Computed values

* triclinic ScAlBr$_2$Cl$_4$ (space group P$\bar{1}$): PET-OMat-S (machine-learned potential) E$_f$ -1.75 eV/atom
* Ge2SeS3 (space group C2): r2SCAN+D3(BJ) (remark: doubtful: it includes the strain energy of another functional's geometry) E$_f$ -0.42 eV/atom
* (110)-oriented cubic InN surface (space group F$\bar{4}$3m), film thickness 5.3 Å: DFT (PBE) calculated energy gap 0.57 eV; vs measured: bulk InN (zincblende, F-43m): band gap 0.61 eV (direct)
* tetragonal WSi2 (space group I4/mmm): DFT (PBE) atomic volume 13.7 A^3/atom; vs measured: volume 13.48 Å³/atom (diffraction)
* rutile HfO$_2$, C replacing O, substitution level 1/16: DFT (PBE) (remark: doubtful: it includes the strain energy of another functional's geometry) substitution energy 9.21 eV
* monoclinic ZnV$_2$O$_6$ (space group C2), neutral Zn-on-vanadium antisite defect, cell size N$_{atoms}$ = 36: HSE06 hybrid DFT (remark: doubtful: the moment doesn't fit the electron count, so bands are partly filled on this k-mesh) calculated maximum bandgap in the neighbourhood of the Fermi energy 1.750 eV, calculated gap between the highest occupied and lowest unoccupied levels 0.000 eV, cell spin magnetic moment 2 Bohr magnetons, largest single-site spin moment (m$_{max}$) 0.801 Bohr magnetons; vs measured: undoped ZnV2O6 (C2/m): band gap 2.09 eV (powder, diffuse reflectance)
* tetragonal Al$_5$P$_2$As$_3$ (space group I$\bar{4}$m2): PET-OMat-S (machine-learned potential) arithmetic mean of the Voigt and Reuss shear moduli 41.94 GPa, Young's modulus (Voigt–Reuss–Hill average) 105.5 GPa, C$_{11}$ 137.2 GPa, C$_{12}$ 27.81 GPa, C$_{13}$ 53.24 GPa, C$_{33}$ 110.8 GPa
* (101)-oriented tetragonal NaMgAs surface (space group P4/nmm), film thickness 11.2 Å: LAK CBM depth below vacuum 4.17 eV
* NbReSi4 (space group C2/m): DFT (PBE) lattice parameter a 8.568 Å, b lattice parameter 3.231 Å, lattice constant c 6.509 Å
* orthorhombic MgAl (space group Pmma): MEAM (force field) atomic volume 19.9 A^3/atom
* tetragonal CrZrN$_2$ (space group P4/mmm): MACE-MPA-0 (machine-learned potential) (remark: without LO-TO splitting) highest Γ-point phonon frequency 485 1/cm
* Li2CdZnP2 (space group R3m), (11-20) surface, 6.3 Å film: PBE0@PBE CBM depth below vacuum 2.96 eV
* (100)-oriented orthorhombic Ga$_2$AlSb$_3$ surface (space group Imm2), film thickness 6.6 Å: DFT-LDA CBM depth below vacuum 4.67 eV
* SrAl2Si2 (space group P-3m1), (11-20) surface, 8.4 Å film: WC CBM depth below vacuum 3.24 eV
* rock-salt ZrN (space group Fm-3m), (110) surface, 6.5 Å film: DFT (PBEsol) E$_{vac}$ − E$_F$ 2.54 eV; vs measured: ZrN (Fm-3m): work function 3.9 eV
* MgCd2Zn3O6 (space group Cm), neutral Cd vacancy (site 1 of 2), 36-atom cell, from the pure elements: PBE+D3(BJ) (remark: doubtful: it includes the strain energy of another functional's geometry) energy of formation 4.65 eV
* epsilon-MoO$_3$, 2D sheet, 1L: DFT-LDA calculated energy gap 1.62 eV; vs measured: bulk MoO3 (Pnma): band gap 2.8 eV (powder, diffuse reflectance)
* orthorhombic K$_2$Na$_2$AsCl (space group Pmn2$_1$): DFT (PBEsol) arithmetic mean of the Voigt and Reuss shear moduli 6.62 GPa, Young's modulus (Voigt–Reuss–Hill average) 17.05 GPa, maximum zone-centre phonon frequency ω$_{max}$ of the modelled cell 195.0 1/cm, Poisson's ratio (Hill) 0.288, aggregate compressional wave velocity V$_P$ 3.178 km/s, v$_t$ (polycrystal) 1.734 km/s
* NbWS2Se2, neutral Se-on-S antisite (next to 1 Nb and 2 W) in a sheet, 36-atom cell, from the pure elements: r2SCAN meta-GGA (remark: doubtful: it includes the strain energy of another functional's geometry) energy of formation 0.39 eV
* orthorhombic Ga$_3$AsBi$_2$ (space group Imm2): PBE+D4 (remark: doubtful) electronic density of states near the Fermi level (within about 0.2 eV) 0.058 states/eV per atom
* rhombohedral CuAg$_3$SO (space group R3m): PBE+U atomic volume 20.6 A^3/atom
* (100)-oriented tetragonal ScCu$_3$ surface (space group I4/mmm), film thickness 3.9 Å: DFT-LDA (remark: doubtful: it includes the strain energy of another functional's geometry) surface energy σ 1.62 J m-2
* trigonal MoSeS (space group P$\bar{3}$m1), 2D sheet, N = 2 layers: HSE06@PBE CBM depth below vacuum 4.24 eV
* trigonal Al$_2$NP (space group P3m1), neutral O interstitial, -2% biaxial epitaxial strain on (0001) (ordered-phase indexing), 36-atom simulation cell, elemental phases as reference: PBE+D3(BJ) (remark: doubtful: it includes the strain energy of another functional's geometry) energy of formation -1.80 eV
* orthorhombic TiSe (space group Pnma): DFT (PBE) atomic volume 17.6 A^3/atom; vs measured: volume 17.56 Å³/atom (diffraction)
* trigonal HgZnSeS (space group P3m1): r2SCAN+D3(BJ) calculated energy gap 0.28 eV
* tetragonal HfCrFe$_2$ (space group P4/mmm): DFT (PBE) electronic density of states near the Fermi level (within about 0.4 eV) 1.201 states/eV per atom
* (11$\bar{2}$0)-oriented trigonal Ga$_2$AlAs$_2$Sb surface (space group P3m1), film thickness 8.2 Å: HSE06 hybrid DFT CBM depth below vacuum 3.80 eV
* B2 CoAl, Ir replacing Co, substitution level 1/16: DFT (PBE) (remark: doubtful) electronic density of states near the Fermi level (within about 0.4 eV) 0.443 states/eV per atom
* monoclinic MgSn$_3$Zn$_2$O$_6$ (space group Pm), neutral native O interstitial, 24-atom cell, chemical potentials of the pure elements: SevenNet-0+D3(BJ) (machine-learned potential) energy of formation -2.93 eV
* alpha-PbO2 (space group Pbcn), (100) surface, 7.6 Å film: MACE-MPA-0 (machine-learned potential) surface energy σ 0.84 J m-2
* trigonal Si$_2$CGe (space group P3m1), Ga replacing Si (next to 1 Ge and 3 Si), dopant: Ga, 25%: revPBE electronic density of states near the Fermi level (within about 0.4 eV) 0.182 states/eV per atom